Simulation summary

Hf2ZrS2Se4 in C2/m, no. 12 ((001) plane strained biaxially by -1%) was studied in rVV10 (remark: without LO-TO splitting), where its top optical phonon equals 297 cm⁻¹.
Within GGA-PBEsol, InAuSb2 in Pmm2 (remark: doubtful: the cells may differ in a second way, such as a distortion that only some of them made, so their differences needn't come from the stated change; without LO-TO splitting) is found to have a top optical phonon of 147 cm⁻¹.
Within GGA-PBEsol, cesium silver chloride (CsAgCl2) in P4/nmm, no. 129 (remark: without LO-TO splitting) is found to have a top optical phonon of 228 cm⁻¹.
Cd3Zn3S5Te in P3m1 was studied in r²SCAN (remark: without LO-TO splitting), where its top optical phonon equals 332 cm⁻¹.
CsKSn2O3 in C2 was studied in r²SCAN (remark: without LO-TO splitting), where its top optical phonon equals 668 cm⁻¹.
Within GGA-PBEsol, Pd5Al3 in Cmmm (remark: without LO-TO splitting) is found to have a top optical phonon of 362 cm⁻¹.
AgIn2PSe2 in I-4m2 (+1% biaxial strain in the (001) plane) was studied in HSE (remark: without LO-TO splitting), where its top optical phonon equals 313 cm⁻¹.
the Nb-Ag-Co compound NbAgCo4 in F-43m, no. 216 (with the lattice vectors of NbAgCu4) was studied in GGA-PBEsol (remark: without LO-TO splitting), where its top optical phonon equals 332 cm⁻¹.
Within r²SCAN, barium hafnium zirconium nitride (Ba2HfZrN4) in I-4, no. 82 (remark: without LO-TO splitting) is found to have a top optical phonon of 801 cm⁻¹.
Within GGA-PBEsol, Nb6C2ON3 in Cm, no. 8 ((001) plane strained biaxially by +1.2%) (remark: without LO-TO splitting) is found to have a top optical phonon of 710 cm⁻¹.
SnGe3S8 in P-4, no. 81 was studied in PET-MAD-S 1.6 (machine-learned potential) (remark: without LO-TO splitting), where its top optical phonon equals 398 cm⁻¹.
Ag2HgGeTe4 in I-4, no. 82 ((001) plane strained biaxially by -0.75%) was studied in SG4 (remark: without LO-TO splitting), where its top optical phonon equals 211 cm⁻¹.
CuC4N2H4Cl2 in C2/m, no. 12 was studied in vdW-DF2 (remark: without LO-TO splitting), where its top optical phonon equals 3159 cm⁻¹.
Within GGA-PBEsol, Y2CuZnAs2O2 in P-4m2, no. 115 ((110) plane strained biaxially by +1.6%) (remark: without LO-TO splitting) is found to have a top optical phonon of 539 cm⁻¹.
Within MACE-MPA-0 (machine-learned potential), hafnium zirconium ruthenium antimonide (HfZrRu2Sb2) in P-4m2, no. 115 (ε = +2.4% along [110], all other strain components zero) (remark: without LO-TO splitting) is found to have a top optical phonon of 207 cm⁻¹.
cadmium lanthanum oxide (CdLa3O) in Pm-3m, no. 221 (ε = +2% along [110], all other strain components zero) was studied in HSE (remark: without LO-TO splitting), where its top optical phonon equals 330 cm⁻¹.
Cs2CaGeCl6 in Fm-3m, no. 225 was studied in vdW-DF3-opt2 (remark: without LO-TO splitting), where its top optical phonon equals 274 cm⁻¹.
Within r²SCAN, MgGa2GeN4 in I-42m (-1% uniaxial strain along [001]) (remark: without LO-TO splitting) is found to have a top optical phonon of 730 cm⁻¹.
Within optPBE-vdW, alpha-V2O5 (remark: without LO-TO splitting) is found to have a top optical phonon of 1024 cm⁻¹. Experimentally, it has a highest zone-centre phonon of 996 cm⁻¹ (layered V2O5 (PDF 41-1426), powder, operando Raman spectroscopy).
Pb2HgSn3Se6 in C2/m (-3% uniaxial strain along [010]) was studied in GGA-PBEsol (remark: without LO-TO splitting), where its top optical phonon equals 149 cm⁻¹.
the Fe-Ni-Ga compound Fe5NiGa2 in I4/mmm, no. 139 ((100) plane strained biaxially by -3%) was studied in r²SCAN (remark: without LO-TO splitting), where its top optical phonon equals 346 cm⁻¹.
the Hg-Cu compound Hg7Cu in Fmmm, no. 69 (with the lattice vectors of Ag7Cu) was studied in GGA-PBEsol (remark: without LO-TO splitting), where its top optical phonon equals 186 cm⁻¹.
Within GGA-PBEsol, potassium sodium oxide (KNaO) in Cmce, no. 64 (remark: without LO-TO splitting) is found to have a top optical phonon of 392 cm⁻¹.
AgAl5 in P-1 was studied in SevenNet-l3i5 (machine-learned potential) (remark: without LO-TO splitting), where its top optical phonon equals 250 cm⁻¹.